Computed values

We ran PBE on InScBaSi₂ (space group Cmmm) (ε_biax = +2.4% in the (001) plane) and found that its lattice constant a is 11.24 Å, its lattice constant b is 12.34 Å, its lattice constant c is 3.678 Å, its density is 4.599 g/cm³, its mean distance to the nearest neighbour is 2.817 Å and its shortest distance from Sc to its first shell of neighbours is 2.796 Å.

When ZrSiCSn (space group Pmm2) is calculated with PBEsol, the density is 5.740 g/cm³, the mean distance to the nearest neighbour is 2.173 Å, the lattice constant a is 3.036 Å, the lattice constant b is 3.207 Å, the lattice constant c is 7.427 Å and the mean distance from the Zr site to its 4 nearest neighbours is 2.905 Å.

We ran GFN1-xTB (tight binding) on ordered Si₀.₅Ge₀.₅ (space group P6₃/mmc) and found that its volume is 19 Å³/atom.

When Ti₂CN (space group P4/mmm) (at 4 GPa) is calculated with PBEsol, the computed band gap is 0.0 eV.

Experimentally, SiO2 (P3221) has a C33 of 107 GPa (quartz, single crystal), a C44 of 58.14 GPa (303 K, resonant ultrasound spectroscopy), a Poisson's ratio of 0.077 (quartz), a longitudinal speed of sound of 5900 m/s (quartz), a transverse speed of sound of 3.85 km/s (quartz, single crystal, 0° Y-cut thickness shear, constant field) and a Debye temperature of 567 K (from elastic constants, from Voigt-Reuss-Hill speeds of measured elastic constants). When α-quartz SiO2 (space group P3221) is calculated with PBE, the elastic constant C33 is 89.46 GPa, the elastic constant C44 is 52.00 GPa, the Poisson's ratio (Hill average) is 0.038, the longitudinal speed of sound in a polycrystal is 5.906 km/s, the transverse speed of sound in a polycrystal is 4.093 km/s and the elastic Debye temperature is 558.2 K.

We ran r2SCAN on VLiRb₂S₄ (space group Fddd) (with the lattice vectors of Cs₂LiVS₄) and found that its hole mass (harmonic mean over directions) is 2.219 m_e.

We ran r2SCAN on ordered Hg₀.₂₅Zn₀.₇₅Te (space group P3m1) (ε_biax = -1.5% in the (112̄0) plane) and found that its volume is 30 Å³/atom.

We ran LDA on Ge7C (space group Pmn21) and found that its shear modulus (Hill average) is 58.94 GPa, its Young's modulus (Hill average) is 144.0 GPa, its Poisson's ratio (Hill average) is 0.222, its Vickers hardness (empirical estimate) is 8.900 GPa, its longitudinal speed of sound in a polycrystal is 5.372 km/s and its transverse speed of sound in a polycrystal is 3.213 km/s.

We ran PBEsol on SnGeBi2Te5 (space group P1) and found that its lattice constant a is 6.185 Å, its lattice constant b is 7.446 Å, its lattice constant c is 7.539 Å, its density is 7.123 g/cm³ and its mean distance to the nearest neighbour is 2.937 Å.

When VTiO₄ (space group P2₁/c) (ε_biax = -0.5% in the (001) plane) is calculated with LDA, the net magnetic moment is 0.2 μB/atom.

When FeLiF₃ (space group Cmc2₁) (ε_biax = +2.4% in the (001) plane) is calculated with PBEsol, the net magnetic moment is 0.0 μB/atom.

When marcasite-type FeSe₂ (space group Pnnm) (+2% biaxial strain in (010), no Poisson relaxation) is calculated with SevenNet-l3i5 (machine-learned potential), the energy relative to the unstrained cell is 10.75 meV/atom and the mean in-plane stress, positive in tension is 5.021 GPa.

We ran r2SCAN on a 2D sheet of SnS₂ and found that its computed band gap is 2.0 eV.

We ran PBE on GaTlPAs (space group Pmm2) (ε_biax = -1.5% in the (001) plane) and found that its energy relative to the unstrained cell is 3.198 meV/atom and its mean in-plane stress, positive in tension is -1.325 GPa.

When SnTiS₄ (space group Imma) (+0.5% uniaxial strain parallel to [001]) is calculated with PBE, the lattice constant a is 6.973 Å, the lattice constant b is 7.421 Å, the lattice constant c is 10.44 Å, the density is 3.626 g/cm³, the mean distance to the nearest neighbour is 2.482 Å and the shortest distance from Sn to its first shell of neighbours is 2.571 Å.

When a 2D sheet of TaTe₂ is calculated with PBE, the density of states within about 0.2 eV of the Fermi level is 0.715 states/eV per atom and the mean in-plane Young's modulus of the sheet is 51.66 N/m.

Experimentally, unstrained Gd2O3 (Ia-3) has a volume of 15.70 Å³/atom (diffraction). We ran PBEsol on hexagonal Gd2O3 (space group P-3m1) (-3% uniaxial strain along [11-20]) and found that its volume is 14 Å³/atom.

When inverse Heusler AlCoMn₂ is calculated with r2SCAN, the largest spin moment on one atom is 3.538 μB.

When CuAgSr₄O₈ (space group C2/m) is calculated with PBE (remark: doubtful), the density of states within about 0.4 eV of the Fermi level is 0.354 states/eV per atom.

We ran LAK on TiHfCN (space group P4/mmm) and found that its density of states within about 0.2 eV of the Fermi level is 0.273 states/eV per atom and its mean Fermi velocity is 7.199 10⁵ m/s.

We ran PBE on RuV3O6 (space group R3m) and found that its formation energy is -1.7 eV/atom.

When NaLiHg2Te2 (space group P-3m1) is calculated with PBE, the formation energy is -0.3 eV/atom.

In experiments on AlP (F-43m), the smallest direct gap is 3.6 eV (298 K, at zone centre). When zinc-blende AlP is calculated with PBE0, the computed smallest direct gap is 4.921 eV.

When Sn₂Cu₃Ni₂Co (space group Pm) (-3% uniaxial strain parallel to [100]) is calculated with LDA, the volume is 13 Å³/atom.

When GaNa₃F₆ (space group Fm3̄m) is calculated with AM05, the mean electron effective mass is 0.55 m_e.

When PbSnSi₆ (space group R3m) (ε_biax = -1% in the (0001) plane) is calculated with PET-MAD-S 1.6 (machine-learned potential), the energy relative to the unstrained cell is 2.389 meV/atom and the mean in-plane stress, positive in tension is -1.585 GPa.

When 1T-RhTe₂ (space group P3̄m1) is calculated with PBE+D3(BJ), the density of states within about 0.2 eV of the Fermi level is 0.537 states/eV per atom, the mean Fermi velocity is 6.645 10⁵ m/s, the Drude plasma energy (mean over directions) is 5.659 eV, the Drude plasma energy (in the basal plane) is 6.088 eV, the Drude plasma energy (along c) is 4.685 eV and the resistivity times mean free path, ρλ (mean over directions) is 11.80 10⁻¹⁶ Ω m².

We ran PBE on W₃TaSi₈ (space group Pmmm) (ε_biax = +2% in the (001) plane) and found that its lattice constant a is 3.305 Å, its lattice constant b is 6.619 Å, its lattice constant c is 7.896 Å, its density is 9.203 g/cm³, its mean distance to the nearest neighbour is 2.622 Å and its shortest distance from W to its first shell of neighbours is 2.632 Å.

We ran PBE on Al₂CoLa (space group Cmmm) (ε_biax = +1% in the (001) plane) and found that its lattice constant a is 4.312 Å, its lattice constant b is 18.21 Å, its lattice constant c is 4.168 Å, its density is 5.108 g/cm³, its mean distance to the nearest neighbour is 2.660 Å and its shortest distance from Al to its first shell of neighbours is 2.445 Å.

When Nb₆SiC₂N₃ (space group Amm2) (-0.8% uniaxial strain parallel to [001]) is calculated with PBE, the volume is 12 Å³/atom.

When Cd2SSe (space group P3m1) (+1.5% biaxial strain in the (11-20) plane) is calculated with PBE, the volume is 29 Å³/atom.

We ran PBEsol on double perovskite MoCoBa₂O₆ (ε_biax = +2% in the (001) plane) and found that its net magnetic moment is 0.3 μB/atom.